{"compound": "Ba3NAs", "space_group": "Pm-3m", "system": "uniaxially strained by -0.5% along [111]", "method": "DFT-PBEsol", "remark": "without LO-TO splitting", "highest zone-center phonon [cm⁻¹]": 119}
{"compound": "Tl3AsS3", "space_group": "R3m", "system": "[0001], [11-20] shear strain component = +6.75%", "method": "DFT-PBEsol", "remark": "without LO-TO splitting", "highest zone-center phonon [cm⁻¹]": 344, "experiment": "unstrained Tl3AsS3 (R3m): highest zone-centre phonon 357 cm⁻¹ (powder, 77 K, infrared absorption)"}
{"compound": "CoTa2", "space_group": "Fm-3m", "method": "DFT-PBEsol", "remark": "without LO-TO splitting", "highest zone-center phonon [cm⁻¹]": 230}
{"compound": "cubic perovskite BaZrO3", "method": "DFT-PBE", "remark": "without LO-TO splitting", "highest zone-center phonon [cm⁻¹]": 469, "experiment": "highest zone-centre phonon 520 cm⁻¹ (cubic perovskite, ceramic, IR spectroscopy)"}